DFT results

Crystal, Space group, Case, Functional, Remark, Highest optical phonon frequency at Γ [cm⁻¹], experimental value
beta-InSe, P6_3/mmc, "under uniaxial strain of +1% in the [11-20] direction, other dimensions fixed", r²SCAN+D3(BJ), without LO-TO splitting, 226, unstrained InSe (P63/mmc): highest zone-centre phonon = 227 cm⁻¹ (micro-Raman at room temperature)
Ti3MnFe2, P4/mmm, at 8 GPa, DFT (r2SCAN), without LO-TO splitting, 393, -
AsLaPd, I4_1md, -, SevenNet-0 (machine-learned potential), without LO-TO splitting, 187, -
Gd4P3Sb, Cmmm, -, PET-OMat-S (machine-learned potential), without LO-TO splitting, 267, -
Sn3Ge2C, I-4m2, +2% uniaxial strain along [001], DFT (r2SCAN), without LO-TO splitting, 453, -
InN, F-43m, -, DFT (LDA), without LO-TO splitting, 469, "InN (F-43m): highest zone-centre phonon = 457 cm⁻¹ (film, Raman scattering)"
GaInSrZn2, I4mm, -, PET-MAD-S 1.6 (machine-learned potential), without LO-TO splitting, 174, -
OSeY, Cmce, -, SevenNet-l3i5 (machine-learned potential), without LO-TO splitting, 476, -
Ga4B3P7, R3m, -, DFT (r2SCAN), without LO-TO splitting, 732, -
GaO, Immm, under an applied pressure of 8 GPa, DFT (r2SCAN), without LO-TO splitting, 632, -
AlBLi2S4, I-4, -, hybrid DFT (HSE06), without LO-TO splitting, 651, -
Al8NiRh3, Pm-3m, -, hybrid DFT (HSE06), without LO-TO splitting, 343, -
BrCsO6Ti, P312, -, DFT (r2SCAN), without LO-TO splitting, 684, -
MgPtPd2, P4/mmm, "+2% biaxial strain in the (001) plane, other dimensions held", optPBE-vdW, without LO-TO splitting, 230, -
Ba2GaNbO6, Fm-3m, -, DFT-PBEsol, without LO-TO splitting, 767, -
Ni2PdZn, P4/mmm, -, DFT-PBEsol, without LO-TO splitting, 261, -
Ti4Fe, I4/m, -, DFT-PBEsol, without LO-TO splitting, 283, -
Cd2Sb2Yb, P-3m1, -, DFT (r2SCAN), without LO-TO splitting, 136, -
Ti3PbB, Pm-3m, -, DFT (LDA), without LO-TO splitting, 682, -
GePTe3, R-3, -3% (0001) biaxial strain, vdW-DF3-opt2, without LO-TO splitting, 281, -
CaReF6, R-3, -, DFT-PBEsol, doubtful: this method may have relaxed the cell to another structure than the given one; without LO-TO splitting, 658, -
CSbTi6, R-3, -, DFT-PBEsol, without LO-TO splitting, 683, -
GePd2Si, Pmc2_1, -, DFT-PBEsol, without LO-TO splitting, 349, -
As4BaGe4Sr, P2/m, -, vdW-DF3-opt1, without LO-TO splitting, 211, -
CaCdGa3, I-4m2, -, DFT (LDA), without LO-TO splitting, 260, -
B2CrV, Amm2, under an applied pressure of 10 GPa, hybrid DFT (HSE06), without LO-TO splitting, 836, -
BrF6K, R-3, same cell size and shape as KClF6, r²SCAN+D4, without LO-TO splitting, 569, "unstrained BrF6K (R-3): highest zone-centre phonon = 566 cm⁻¹ (powder, Raman spectroscopy at room temperature)"
NNiSiY, P4/nmm, -, SevenNet-l3i5 (machine-learned potential), without LO-TO splitting, 714, -
Ba2Ge, Fm-3m, -, PET-OMAD-S (machine-learned potential), without LO-TO splitting, 108, -
α-As2Te3, C2/m, +1% biaxial strain in the (001) plane, PET-MAD-S 1.6+D3(BJ) (machine-learned potential), without LO-TO splitting, 198, "unstrained As2Te3 (alpha, monoclinic, C2/m): highest zone-centre phonon = 200 cm⁻¹ (powder, 300 K, Raman spectroscopy)"
S5Sn4, I4/m, -, DFT (LDA), without LO-TO splitting, 212, -
Cl3Si, R-3, under an applied pressure of 8 GPa, optPBE-vdW, without LO-TO splitting, 644, -